We ran vdW-DF2 on MoS3SeV [P3m1] ([1-100] axis strained uniaxially by +0.75%) and found that its calculated band-gap energy is 0.00 eV. We ran DFT (PBE) on NbW2 [I4/mmm] (ε_biax = -1.6% in the (001) plane) and found that its softest optical mode frequency at q = 0 (negative if unstable) is 159.6 1/cm. When VW [Cmmm] is calculated with MS2, the calculated band-gap energy is 0.00 eV. We ran revPBE on Re3MoO12 [Im-3m] (remark: doubtful) and found that its DOS within ~0.4 eV of EF is 0.190 states/eV per atom. When GeRu [Pm-3m] (using the RuSi cell parameters) is calculated with DFT (PBEsol), the mean nearest-neighbour distance is 2.521 Å and the mean bond length between the Ge site and its 8 nearest neighbours is 2.521 Å. When NiO3Zn2 [P-3m1] (ε_biax = -3% in the (0001) plane) is calculated with rigid-ion Morse (force field), the strain energy is 21.85 meV/atom and the mean in-plane normal stress in the tension-positive convention is -13.49 GPa. When GaLi4Se8Tl3 [R3m] is calculated with PET-OMAD-S (machine-learned potential), the softest optical mode frequency at q = 0 (negative if unstable) is 29.75 1/cm. We ran HSE06@PBE on AuCl6Cs2Ga [Pmn2_1] (at 4 GPa) and found that its calculated band-gap energy is 2.21 eV. We ran PBE+rVV10L on a free-standing 2D crystal of MoTe4W (biaxial in-plane strain ε = -1.2%) and found that its electron affinity is 3.60 eV. We ran DFT (LDA) on MoSSe [P6_3mc] and found that its volume is 18.2 Å^3/atom. We ran DFT (PBE) on CHf2N [C2] ((001) biaxial strain, ε∥ = +2.25%, ε⊥ = 0) and found that its mean nearest-neighbour distance is 2.316 Å, its minimum first-shell coordination distance d_min of C is 2.308 Å and its maximum first-shell C–neighbour separation r_max is 2.341 Å. When hexagonal GeSb4Te7 [P-3m1] is calculated with rev-vdW-DF2, the volume is 31.6 Å^3/atom. When Al2Cu [Fm-3m] (using the AuAl2 cell parameters) is calculated with DFT (PBE), the mean nearest-neighbour distance is 2.628 Å and the mean bond length between the Cu site and its 8 nearest neighbours is 2.628 Å. Experimentally, Si (Fd-3m) at ambient pressure has a volume of 20.02 Å³/atom (diffraction). We ran DFT (PBE) on open-framework Si (Si24) (at 8 GPa) and found that its volume is 20.2 Å^3/atom. When NbWAl6 [P4/mmm] (at 4 GPa) is calculated with DFT (r2SCAN), the DOS within ~0.2 eV of EF is 0.379 states/eV per atom. When PbSeTeZn [R3m] is calculated with MACE-MPA-0 (machine-learned potential), the volume is 33.9 Å^3/atom. We ran DFT (PBE) on Ba2O6SnZr [P4/mmm] and found that its effective mass of electrons is 0.31 mₑ. As measured, CaIr2 (Fd-3m) has a band gap of 0 eV (C15, a metal, no gap). When C15 CaIr2 is calculated with PW91, the calculated band-gap energy is 0.00 eV. When cubic CsO4Cl [F-43m] is calculated with DFT (PBE), the low-frequency dielectric constant is 5.6. When Ga2In2PSb3 [R3m] ([11-20] axis strained uniaxially by +3%) is calculated with r²SCAN+D4 (remark: doubtful: the gap is so narrow that the bands may be crossed or inverted), the calculated min. direct gap is 0.062 eV. When a free-standing 2D crystal of Se2V (biaxial in-plane strain ε = +1.5%) is calculated with DFT (PBEsol) (remark: not the ground state; doubtful), the DOS within ~0.2 eV of EF is 0.602 states/eV per atom. Measurements on Lu2O3 (Ia-3) find a Poisson's ratio of 0.3 (ceramic). Measurements on Lu2O3 (Mn2O3 type, Ia-3) find a longitudinal speed of sound of 5.073 km/s (polycrystal, 293 K, 96% dense, resonance), a transverse speed of sound of 2.772 km/s (polycrystal, 293 K, 96% dense, resonance) and a Debye temperature of 376.1 K (polycrystal, 293 K, from elastic constants, 96% dense). When Lu2O3 [R-3] is calculated with r²SCAN+D3(BJ), the C33 is 177.6 GPa, the C44 is 65.13 GPa, the Poisson's ratio (Voigt–Reuss–Hill average) is 0.263, the speed of sound (longitudinal, polycrystalline) is 5.077 km/s, the polycrystalline shear wave velocity is 2.880 km/s and the θD from elastic constants is 393.1 K. When CoMo2RuTa4 [R-3m] (ε_biax = -1% in the (0001) plane) is calculated with DFT (PBE), the magnetic moment per atom is 0.15 Bohr magnetons per atom. We ran SevenNet-l3i5 (machine-learned potential) on LiNa2S3 [Amm2] (ε_biax = +2% in the (001) plane) and found that its strain energy is 2.504 meV/atom and its mean in-plane normal stress in the tension-positive convention is 0.921 GPa. When Al3InO6 [C2/m] is calculated with DFT (PBEsol) (remark: doubtful), the volume is 10.8 Å^3/atom. We ran DFT (r2SCAN) on O6Pb2ScTa [Amm2] and found that its calculated band-gap energy is 3.33 eV. We ran r²SCAN+rVV10 on Fe2O8Sb2Sr2Zn [I4/mmm] (remark: doubtful: it includes the strain energy of another functional's geometry) and found that its formation energy is -1.71 eV/atom. When Ga5PSb4 [Imm2] is calculated with r²SCAN+D3(BJ) (remark: doubtful: it includes the strain energy of another functional's geometry), the formation energy is -0.23 eV/atom. We ran DFT (PBEsol) on Al2InP3 [P3m1] and found that its effective mass of electrons is 0.43 mₑ. When C5Si3Ta2 [P3m1] is calculated with SCAN, the DOS within ~0.2 eV of EF is 0.259 states/eV per atom. In experiments on unstrained N4Si3 (c (cubic), Fd-3m), the band gap is 4.8 eV. We ran HSE06@PBE on spinel N4Si3 (ε_biax = -1% in the (001) plane) and found that its calculated min. direct gap is 4.627 eV. In experiments on unstrained Sb2SeTe2 (R-3m), the volume is 30.32 Å³/atom (302 K, diffraction). We ran PBE+D3(BJ) on tetradymite-type Sb2SeTe2 [R-3m] (+0.75% uniaxial strain along [11-20]) and found that its volume is 29.8 Å^3/atom.